According to PBEsol+D3(BJ), ZnK2MgH4F2 (I4/mmm, no. 139) has a volume of 11.9 Å³/atom.
At the LDA level, YClI2 (C2/m, no. 12) shows a formation energy of -2.04 eV per atom.
According to AM05, HfZr2 (P6/mmm) (-1.5% biaxial strain in the (0001) plane) has an electronic DOS in a window of about ±0.2 eV centered on the Fermi energy of 0.715 states/eV per atom, a ⟨v_F⟩ of 4.150 10⁵ m/s, an E(ε) − E(0) of 7.855 meV atom⁻¹ and a half-trace of the in-plane stress tensor (compression negative) of -3.841 GPa.
According to PBEsol, NbYO4 (Cmc2_1, no. 36) has a volume of 13.0 Å³/atom. Measurements on NbYO4 (C2/c) find a volume of 12.36 Å³/atom (diffraction).
According to r2SCAN, LuIn2GaN4 (P3m1) has a reciprocal of the direction-averaged inverse hole effective mass of 0.629 m_0.
According to PBEsol, VHfCa2N4 (P2/m, no. 10) has a bulk elastic modulus of 190 GPa.
At the PBEsol level, Na2CsSbSeS3 (Cm, no. 8) shows a static dielectric constant of 7.9.
According to PBEsol, Sr2SnO4 (P21/m) (at 4 GPa) has a volume of 16.3 Å³/atom.
At the HSE06 level, TaZr2SiC4 (P3m1, no. 156) shows a lowest ω_opt(Γ) (< 0 if imaginary) of 61.26 cm-1.
At the PBEsol level, CdHgZn2Te4 (Cm) (+2% uniaxial strain along [100]) (remark: without LO-TO splitting) shows a highest Γ-point phonon frequency of 174 cm-1.
At the OFR2 level, PbCa2Se3 (P-3m1, no. 164) shows a formation energy of -1.63 eV per atom.
According to PBEsol, WHf4 (I4/m, no. 87) (remark: without LO-TO splitting) has a highest Γ-point phonon frequency of 157 cm-1.
According to WC, SnNiAgSc (F-43m, no. 216) has a volume of 16.8 Å³/atom.
According to r2SCAN, SrH2PbO2BrCl (Cm, no. 8) (uniaxial [100] strain of +1%) has an E(ε) − E(0) of 0.205 meV atom⁻¹ and a σ_uniaxial (tensile > 0) of 0.344 GPa.
According to PBEsol, Ag2CaBaAs2 (P-3m1, no. 164) (-1% biaxial strain parallel to (11-20)) has a volume of 23.6 Å³/atom.
According to LDA, Sn2CuCo (I-4m2, no. 119) has a volume of 15.8 Å³/atom.